First-principles data

crystal, symmetry, system, functional, remark, E_f [eV atom⁻¹], measured
B2 PtAl, Pm3̄m, -, DFT (PBEsol), -, -0.9, PtAl (P213): formation enthalpy -199.9 kJ/mol (quoted from the de Boer and Pretorius compilations)
Ir1 Mg1 Zn1, Imma, -, HSE06 hybrid DFT, -, -0.4, -
In5GaAsPSb4, Cm, -, DFT (PBEsol), -, -0.1, -
Ba1 Ge2 Mn2, I4/mmm, -, HSE06 hybrid DFT, doubtful: it includes the strain energy of another functional's geometry, -0.2, -
Po2Bi2S, R-3m, "sheet, 1 layer", SG4, doubtful: it includes the strain energy of another functional's geometry, -0.2, -
As3 Ga4 In2 Sb3, P31m, -, DFT (PBEsol), -, -0.2, -
Au1 Ba2 Ca1, R3m, -, PET-MAD-S 1.6 (machine-learned potential), -, -0.4, -
Nb2Mo6C3N5, P3m1, -, r2SCAN meta-GGA, -, -0.5, -
Cs1 K3 Li2 Sb2, Pm, -, DFT (PBEsol), -, -0.5, -
Ce1 Ge2 Rh2, I4/mmm, -, DFT (PBEsol), -, -0.9, -
Co5Ni, P-62m, -, DFT (PBEsol), -, 0.0, -
Al3 As3 In2 P2, C2, -, PET-OMAD-S (machine-learned potential), -, -0.4, -